First-principles data

Task: estimate the HSE06@PBE result for monoclinic ordered ZnGe0.5Si0.5N2 (space group P2_1, no. 4) (ε_biax = +1% in the (001) plane).
Answer: theoretical band-gap energy 4.20 eV

Q: What does HSE06@PBE give for hexagonal ordered W0.5Mo0.5Se2 (space group P-6m2, no. 187) (under biaxial strain of +2% in the (0001) plane, other dimensions fixed) (remark: doubtful: the k-points may have missed a band edge, or a crossing of bands)?
A: The theoretical band-gap energy is 1.31 eV.
In experiments on W0.5Mo0.5Se2 (monolayer, P63/mmc), the optical gap is 1.57 eV (monolayer, 300 K, photoluminescence).

Q: What does DFT (PBE) give for monoclinic YGa2BN4 (space group Pm, no. 6)?
A: The theoretical band-gap energy is 0.95 eV.

Q: What does B3LYP give for rhombohedral HfSn3S8 (space group R-3m, no. 166)?
A: The theoretical band-gap energy is 1.90 eV.

Task: estimate the HSE06@PBE result for monoclinic Ba2BiTaO6 (remark: doubtful: the step to a band edge, which was taken from another method's bands, may not hold here).
Answer: theoretical band-gap energy 3.60 eV
As measured, Ba2BiTaO6 (R-3) has a band gap of 3.2 eV (film, 40 nm, optical absorption).

Task: estimate the HSE06 hybrid DFT result for tetragonal ordered Ga0.5Al0.5Sb (space group P-4m2, no. 115).
Answer: theoretical band-gap energy 1.43 eV

Task: estimate the HSE06@PBE result for InGaAl2N4 (space group P-42m) (-1.6% uniaxial strain along [001]).
Answer: theoretical band-gap energy 3.17 eV

Q: What does GLLB-SC give for orthorhombic KAuS5 (space group Ibam, no. 72) (sheared by +1.2% between the [010] and [001] axes)?
A: The theoretical band-gap energy is 3.22 eV.

Q: What does PBE0 give for RbNbO3 (space group Amm2) (on the lattice of KNbO3)?
A: The theoretical band-gap energy is 3.99 eV.

Task: estimate the HSE06@PBE result for cubic ordered AlSb0.25P0.75 (space group P-43m, no. 215).
Answer: theoretical band-gap energy 1.22 eV

Task: estimate the HSE06@PBE result for orthorhombic ordered AlP0.8As0.2 (space group Imm2, no. 44) (-1% strain applied along the [100] axis).
Answer: theoretical band-gap energy 2.01 eV

Q: What does SCAN give for a sheet of GaS (+1.6% uniaxial strain along a shortest lattice vector)?
A: The theoretical band-gap energy is 2.85 eV.

Task: estimate the HSE06 hybrid DFT result for HfZr3S8 (space group Cmmm).
Answer: theoretical band-gap energy 0.44 eV

Q: What does PW91 give for monoclinic ordered GeS0.5Se0.5 (space group P2_1/m, no. 11)?
A: The theoretical band-gap energy is 0.93 eV.
In the lab, GeS0.5Se0.5 (alloy, Pnma) shows a band gap of 1.28 eV (optical absorption).

Q: What does DFT (PBE) give for cubic rubidium silicofluoride (space group Fm-3m, no. 225) (+0.5% strain applied along the [001] axis)?
A: The theoretical band-gap energy is 6.93 eV.

Task: estimate the DFT-LDA result for Ge2Sc2Te5 (space group P-3m1).
Answer: theoretical band-gap energy 0.45 eV